Computed values

Within PET-OMat-S (machine-learned potential), intermetallic Fe2CoAu [Pmmm, #47] is found to have a frequency of the lowest Γ-point optical mode (negative values denote imaginary frequencies) of 117.1 cm⁻¹.
intermetallic TaW2Mo2 [I4/mmm, #139] was studied in SevenNet-0 (machine-learned potential), where its frequency of the lowest Γ-point optical mode (negative values denote imaginary frequencies) equals 72.20 cm⁻¹.
yttrium scandium indium nitride (YScInN3) [Imm2, #44] was studied in PBE, where its frequency of the lowest Γ-point optical mode (negative values denote imaginary frequencies) equals 113.1 cm⁻¹, its average high-frequency dielectric constant equals 9.580 and its directionally averaged long-wavelength refractive index equals 3.095.
Sn3SSe5 [P31m, #157] was studied in LDA, where its frequency of the lowest Γ-point optical mode (negative values denote imaginary frequencies) equals 46.64 cm⁻¹.
HfTiN [Pmn21] was studied in PET-OMAD-S (machine-learned potential), where its frequency of the lowest Γ-point optical mode (negative values denote imaginary frequencies) equals 111.0 cm⁻¹.
Within MACE-MPA-0 (machine-learned potential), BiVN2F2 [Cmmm, #65] is found to have a frequency of the lowest Γ-point optical mode (negative values denote imaginary frequencies) of -150.4 cm⁻¹.
intermetallic CaMnZn2 [P4/nmm, #129] was studied in MACE-MPA-0 (machine-learned potential) (remark: doubtful: it relaxed to a cell whose proportions differ from the given one's by over 8%), where its frequency of the lowest Γ-point optical mode (negative values denote imaginary frequencies) equals 54.85 cm⁻¹.
Cd3HgSeTe3 [R3m] was studied in PET-MAD-S 1.6 (machine-learned potential), where its frequency of the lowest Γ-point optical mode (negative values denote imaginary frequencies) equals 19.30 cm⁻¹.
LiNbO3-type magnesium metasilicate was studied in PBE, where its frequency of the lowest Γ-point optical mode (negative values denote imaginary frequencies) equals 269.6 cm⁻¹, its average high-frequency dielectric constant equals 3.384, its directionally averaged long-wavelength refractive index equals 1.840 and its extraordinary minus ordinary refractive index equals 0.011. Experiment gives MgSiO3 (enstatite (orthorhombic), Pbca) a size of the birefringence of 0.009. Experiment gives MgSiO3 (Pbca) an electronic permittivity of 2.69 (along b, 60 K, polarised infrared reflectance). Experiment gives MgSiO3 (enstatite) a refractive index of 1.65 (approximate average index).
Within CHGNet 0.3.0 (machine-learned potential), iron(III) antimonate [I41md, #109] is found to have a frequency of the lowest Γ-point optical mode (negative values denote imaginary frequencies) of 106.7 cm⁻¹.
Hf3As2S3 [P-62m, #189] was studied in PBE, where its frequency of the lowest Γ-point optical mode (negative values denote imaginary frequencies) equals 67.39 cm⁻¹.
Hf2Zr4C3N3 [C2/m, #12] was studied in SevenNet-0 (machine-learned potential), where its frequency of the lowest Γ-point optical mode (negative values denote imaginary frequencies) equals 113.4 cm⁻¹.
cadmium mercury zinc sulfide (Cd2HgZn2S5) [R3m, #160] was studied in MACE-MPA-0 (machine-learned potential), where its frequency of the lowest Γ-point optical mode (negative values denote imaginary frequencies) equals 22.43 cm⁻¹.
zirconium nickel germanide (ZrNiGe2) [Pmn21, #31] was studied in PET-OMat-S (machine-learned potential), where its frequency of the lowest Γ-point optical mode (negative values denote imaginary frequencies) equals 66.95 cm⁻¹.
scandium indium telluride (ScIn3Te4) [I-42m, #121] was studied in LDA, where its frequency of the lowest Γ-point optical mode (negative values denote imaginary frequencies) equals -26.56 cm⁻¹.
SnGeSi4 [Imm2, #44] was studied in PBEsol, where its frequency of the lowest Γ-point optical mode (negative values denote imaginary frequencies) equals 71.69 cm⁻¹.
Within SevenNet-0+D3(BJ) (machine-learned potential), hafnium zirconium sulfide (Hf4ZrS10) [C2/m, #12] is found to have a frequency of the lowest Γ-point optical mode (negative values denote imaginary frequencies) of 50.87 cm⁻¹.
Within PBE, ZrTiSi2 [Pmc21] is found to have a frequency of the lowest Γ-point optical mode (negative values denote imaginary frequencies) of 141.2 cm⁻¹.
Within MACE-MPA-0 (machine-learned potential), Pb2SSe [Pmn21, #31] is found to have a frequency of the lowest Γ-point optical mode (negative values denote imaginary frequencies) of 25.23 cm⁻¹.
Within PBE, intermetallic NiCuAl2 [P4/mmm, #123] is found to have a frequency of the lowest Γ-point optical mode (negative values denote imaginary frequencies) of 143.4 cm⁻¹.
Within MACE-MPA-0 (machine-learned potential), intermetallic FePt2Ni2 [R-3m, #166] is found to have a frequency of the lowest Γ-point optical mode (negative values denote imaginary frequencies) of 44.73 cm⁻¹.
Within SevenNet-0 (machine-learned potential), SnSi2Ge3 [Imm2, #44] is found to have a frequency of the lowest Γ-point optical mode (negative values denote imaginary frequencies) of 66.69 cm⁻¹.
In4Se3S [Pm, #6] was studied in PBE+D3(BJ), where its frequency of the lowest Γ-point optical mode (negative values denote imaginary frequencies) equals 38.94 cm⁻¹.
Within PET-OMAD-S+D3(BJ) (machine-learned potential), Sn3S4Se2 [Cm, #8] is found to have a frequency of the lowest Γ-point optical mode (negative values denote imaginary frequencies) of 57.01 cm⁻¹.